Calculated properties

Calculations on C2H9N2O5PTi (space group P21/c, monoclinic) with r²SCAN+U+rVV10 yield a volume of 8.1 Å³/atom. Experiment gives C2H9N2O5PTi (P21/c) a volume of 8.28 Å³/atom (293 K, diffraction).
With r2SCAN, we obtain for Pd2SnSb (space group Pmma, orthorhombic) a volume of 20.3 Å³/atom.
With r²SCAN+rVV10, we obtain for RbGdSeS (space group R3m, rhombohedral) a volume of 29.1 Å³/atom.
Calculations on La4InSnN (space group Cmcm, orthorhombic) with r2SCAN yield a volume of 30.6 Å³/atom.
Calculations on MnFeSe2 (space group P-4m2) with r²SCAN+rVV10 yield a volume of 22.0 Å³/atom.
With r²SCAN+rVV10, we obtain for K2TlInCl6 (space group R3, rhombohedral) a volume of 31.0 Å³/atom.
With r2SCAN, we obtain for La2Cu3InSn4 (space group P-4m2, tetragonal) a volume of 22.9 Å³/atom.
With r²SCAN+rVV10, we obtain for Na2Mg(SO4)2·16H2O (space group P-1) a volume of 8.9 Å³/atom. Experiment gives Na2Mg(SO4)2·16H2O (P-1) a volume of 9.23 Å³/atom (298 K, diffraction).
Calculations on Ag4ZnAl3 (space group I4/mmm, tetragonal) with r2SCAN yield a volume of 16.1 Å³/atom.
With r2SCAN, we obtain for Hf3Mn2Si4 (space group C2/m, monoclinic) a volume of 15.7 Å³/atom.
With r2SCAN, we obtain for In9Ga2Sn (space group P4/mmm, tetragonal) a volume of 25.1 Å³/atom.
Calculations on Cs6Au2OBr2 (space group C2/m, monoclinic) with r²SCAN+rVV10 yield a volume of 44.9 Å³/atom.